First-principles data

| Formula | Symmetry | Case | Functional | Remark | Result | expt. |
|---|---|---|---|---|---|---|
| As4Mo2NbTa | Pm, No. 6 | (1+1) SL | PET-MAD-S 1.6 (machine-learned potential) | - | incompressibility 140 GPa | - |
| HfSe2 | - | free-standing 2D crystal, bilayer, one layer rotated by 180°, Se directly above Se | DFT (LDA) | - | CBM depth below vacuum 5.37 eV | - |
| GaInS2 | - | free-standing 2D crystal, 2L, θ = 0°, S-over-hollow registry | DFT (LDA) | doubtful | ionisation energy 5.88 eV | - |
| Al4As3Sb | P3m1, No. 156 | - | DFT-PBEsol | - | theoretical band gap Eg 0.54 eV | - |
| HfSTe | - | sheet | SCAN | - | average DOS within approximately ±0.2 eV of the Fermi level 0.154 states/eV per atom | - |
| Co3Pd | Imm2 | - | r2SCAN+rVV10 | - | average DOS within approximately ±0.4 eV of the Fermi level 0.827 states/eV per atom; spin polarization around the Fermi energy -69.27 %; maximum local spin moment 1.926 μ_B | - |
| Be4CdCu | F-43m, No. 216 | - | SevenNet-0 (machine-learned potential) | - | incompressibility 136 GPa | - |
| GeBiSbSe4 | - | sheet | DFT (LDA) | doubtful | CBM depth below vacuum 5.05 eV | - |
| Cl2Co | - | free-standing 2D crystal | DFT-PBEsol | doubtful: the gap is so narrow that the bands may be crossed or inverted | theoretical band gap Eg 0.05 eV | - |
| O4TaY | P2_1, No. 4 | - | PBE0@PBE | - | theoretical band gap Eg 5.73 eV | O4TaY (P2/c): optical gap = 5.1 eV (at an unstated temperature, from absorption and luminescence, on a powder) |
| Mo2NbW | Fm-3m, No. 225 | - | DFT-PBE | - | cell volume per atom 16.3 Å³/atom | - |
| MoTe2 | - | free-standing 2D crystal, bilayer, one layer rotated by 180°, Te directly above Te | HSE06@PBE | doubtful: the step to a band edge, which was taken from another method's bands, may not hold here | theoretical band gap Eg 1.53 eV | - |
| Ga2SSe | - | free-standing 2D crystal, bilayer, one layer rotated by 180°, Se directly above Ga | PBE+D3(BJ) | doubtful | ionisation energy 5.98 eV | - |
| AlGaIn2O6 | P-3m1, No. 164 | (2+2) SL | MACE-MPA-0+D3(BJ) (machine-learned potential) | - | G_Hill 78.72 GPa; E_Hill 205.4 GPa; Poisson's ratio from the Hill-averaged bulk and shear moduli 0.305; aggregate compressional wave velocity VP 6.758 km/s; transverse sound velocity vt of the polycrystalline aggregate 3.581 km/s; θD^el 529.1 K | - |
| AlCTiW | P6_3mc, No. 186 | - | DFT (r2SCAN) | - | cell volume per atom 13.3 Å³/atom | - |
| Al2AsP | R3m, No. 160 | (1+1) SL | DFT-PBEsol | - | electron effective mass 0.31 m0 | - |
| RbAu3PI | P3m1 | - | SevenNet-l3i5 (machine-learned potential) | - | cell volume per atom 34.7 Å³/atom | - |
| MoS2Se2W | P3m1, No. 156 | (4+4) SL | PBE+D3(BJ) | - | cell volume per atom 18.5 Å³/atom | - |
| Ba2SeTe | P4/nmm, No. 129 | (4+4) SL | DFT-PBEsol | - | cell volume per atom 38.9 Å³/atom | - |
| CuI | - | sheet, two layers, parallel, I over I | PBE+D3(BJ) | - | CBM depth below vacuum 2.82 eV | - |
| Al2SeS | - | sheet | PBE+D3(BJ) | - | a-axis length 3.638 Å; mean nearest-neighbour (NN) spacing 2.384 Å; out-of-plane distance between the outermost atoms 4.820 Å | - |
| I6KPb2Tl | C2/m, No. 12 | (2+2) SL | DFT (LDA) | - | direction-averaged hole mass mh (harmonic mean) 0.493 m0 | - |
| CdHgSSe | R3m | - | DFT-PBE | - | cell volume per atom 28.3 Å³/atom | - |
| cubic perovskite O3SnSr | - | - | DFT-PBE | - | crystallographic density Dx 6.089 g/cm^3; mean nearest-neighbour (NN) spacing 2.224 Å; a-axis length 4.109 Å; average distance d_avg from Sn to the 6 nearest atoms 2.054 Å | O3SnSr (perovskite, Pnma): density = 6.434 g/cm³ (from unit-cell volume) |